Compound, Symmetry, System, Theory, Remark, Calculated E_gap [eV], measured
chalcopyrite-type zinc germanium diphosphide, -, "(110) facet, 3.9 Å film", GGA-PBEsol, -, 1.3, "bulk ZnGeP2 (chalcopyrite, I-42d): band gap = 2.2 eV (0 K, direct)"
rock-salt rubidium fluoride, Fm-3m, "(001) facet, 11.5 Å film", HSE06@PBE, -, 6.8, "bulk RbF (NaCl structure, Fm-3m): band gap = 10.3 eV"
FeCo2, Cmcm, "(001) facet, 10.2 Å film", vdW-DF-cx, -, 0.0, -
Zn2SSe, C2, -, PBE0@PBE, -, 3.5, -
Ga2TeSe, P63mc, "freestanding sheet, 1 layer", HSE06@PBE, -, 2.0, "GaTe0.5Se0.5 (alloy, monoclinic, C2/m): band gap = 1.8 eV (nanostructure, photoluminescence)"
Bi2O2Se, Fmmm, -, HSE, -, 1.2, -
VReSe2S2, -, freestanding sheet, MS2, -, 1.1, -
SrPbTiSnO6, F-43m, -, HSEsol, -, 4.4, -
PbSnSSe, R3m, "(11-20) facet, 4.3 Å film", HSE, -, 2.0, -
Sc2Ti2O7, C2/m, -, HSEsol, -, 5.3, -
NiAgAl2, R-3m, "(11-20) facet, 4.2 Å film", WC, -, 0.0, -
trigonal tellurium, -, "(10-11) facet, 9.5 Å film", rSCAN, doubtful: the gap is so narrow that the bands may be crossed or inverted, 0.1, "bulk Te (P3121): band gap = 0.33 eV (0 K, direct)"
1T-hafnium(IV) sulfide, P-3m1, -, DFT-LDA, -, 0.6, band gap = 2.0 eV (1T layered)
NiAs-type PtSn, -, "(11-20) facet, 8.2 Å film", DFT-LDA, -, 0.0, "bulk PtSn (B8_1, P63/mmc): band gap = 0 eV (a metal, no gap)"
zinc-blende ZnS, F-43m, -, GLLB-SC, -, 3.5, "band gap = 3.8 eV (zincblende, direct)"
HfO2, P42/nmc, "(100) surface, 5.4 Å film", revPBE, -, 2.7, bulk HfO2 (phase not stated): band gap = 5.68 eV